Calculated properties

Crystal & Symmetry & Case & expt. & Theory & Result \\
\hline
cubic perovskite RbMgF3 & Pm-3m & - & - & DFT (PBE) & lattice parameter along the a axis 4.122 angstrom; crystal density 3.953 g/cm³; avg. NN distance r$_{NN}$ 2.232 angstrom \\
CrNbS$_2$Se$_2$ & P2/m, no. 10 & - & - & rev-vdW-DF2 & D(E) averaged from about 0.2 eV below to about 0.2 eV above E$_F$ 0.439 states/eV per atom; spin polarisation in the vicinity of the Fermi level 17.19 %; largest atomic spin magnetic moment 2.397 Bohr magnetons \\
GeSb$_2$SeTe$_3$ & - & free-standing 2D crystal, -1% uniaxial strain along a shortest lattice vector & - & DFT (PBE) & avg. NN distance r$_{NN}$ 2.929 angstrom; vertical distance between the top and bottom atoms 11.10 angstrom; shortest Se–neighbor distance in the first coordination shell 2.674 angstrom; distance from Se to its farthest first-shell neighbor 2.700 angstrom; resulting in-plane strain in the transverse direction 0.288 % \\
ordered NiGe$_{0.25}$Si$_{0.75}$ & R3, no. 146 & +0.5% biaxial strain in the (0001) plane & - & SevenNet-l3i5 (machine-learned potential) & cell volume per atom 11.9 Å3/atom \\
C$_2$SiTi & P3m1, no. 156 & at 9 GPa & - & DFT (PBE) & calculated smallest valence-to-conduction band gap at the same k-point 1.356 eV \\
anatase HfO2 & I41/amd & at 9 GPa & HfO2 (monoclinic, P21/c) at ambient pressure: smallest direct gap = 5.61 eV (powder, 300 K, diffuse reflectance) & DFT (LDA) & calculated smallest valence-to-conduction band gap at the same k-point 4.718 eV \\
B$_5$GaP$_6$ & P31m, no. 157 & - & - & PET-OMat-S (machine-learned potential) & bulk modulus B$_0$ 135 GPa \\
ordered Sn$_{0.5}$Si$_{0.5}$O$_2$ & F$\bar{4}$3m, no. 216 & - & - & DFT (PBEsol) & CBM effective mass 0.47 m_0 \\